Computed values

Ge5SSe2Te2 (space group No. 107)
functional: MACE-MPA-0 (machine-learned potential)
remark: without LO-TO splitting
top zone-centre optical mode: 237 cm^-1

cubic indium nitride, -0.8% (001) biaxial strain
functional: AM05
remark: without LO-TO splitting
top zone-centre optical mode: 446 cm^-1
observed: InN (F-43m): highest zone-centre phonon 457 cm⁻¹ (film, Raman scattering)

PdBaGe3 (space group No. 107), 1 GPa
functional: MACE-MPA-0 (machine-learned potential)
remark: without LO-TO splitting
top zone-centre optical mode: 188 cm^-1

Ge3Si (space group Pmma), +1.5% biaxial strain in the (010) plane
functional: DFT (PBEsol)
remark: without LO-TO splitting
top zone-centre optical mode: 386 cm^-1

NbTaO2Br4I2 (space group No. 8), uniaxial [001] strain of +1.6%, laterally clamped
functional: rVV10
remark: without LO-TO splitting
top zone-centre optical mode: 423 cm^-1

OsRbCsO2F4 (space group No. 8), +1.5% (001) biaxial strain
functional: DFT (PBEsol)
remark: without LO-TO splitting
top zone-centre optical mode: 929 cm^-1

Rb4OSe (space group P4/mmm)
functional: SevenNet-0 (machine-learned potential)
remark: without LO-TO splitting
top zone-centre optical mode: 150 cm^-1

CuAu-ordered CuInS2 (space group P-4m2), +2% biaxial strain in the (100) plane
functional: DFT (PBEsol)
remark: without LO-TO splitting
top zone-centre optical mode: 295 cm^-1
observed: unstrained CuInS2 (I-42d): highest zone-centre phonon 328 cm⁻¹ (infrared spectroscopy)

wolframite-type GaTaO4 (space group P2/c), +1.2% biaxial strain in the (001) plane
functional: DFT (PBEsol)
remark: without LO-TO splitting
top zone-centre optical mode: 805 cm^-1

Ge6SiC (space group No. 156), -0.75% (0001) biaxial strain
functional: DFT (r2SCAN)
remark: without LO-TO splitting
top zone-centre optical mode: 646 cm^-1

VC2 (space group No. 191), fixed VB2 cell
functional: DFT (r2SCAN)
remark: without LO-TO splitting
top zone-centre optical mode: 422 cm^-1

SnCoFeCr (space group No. 216)
functional: PET-OMat-S (machine-learned potential)
remark: without LO-TO splitting
top zone-centre optical mode: 232 cm^-1